Simulation summary

Formula  Space group  System  observed  Method  Remark  Result
rock-salt HfC  -  -  -  GGA-PBE  doubtful  density of states within about 0.4 eV of the Fermi level 0.137 states/eV per atom
Ge2N2O  Cmc21  (010) surface plane, 8.7 Å slab  -  GGA-PBEsol  -  surface energy 1.6 J/m2
Mg4SiGe  R-3m  (11-20) surface plane, 4.5 Å slab  -  GGA-PBEsol  -  surface energy 0.8 J/m2
ZnRh2O4  Fd-3m  -  volume 11.12 Å³/atom (diffraction)  SevenNet-l3i5 (machine-learned potential)  -  volume 12 Å³/atom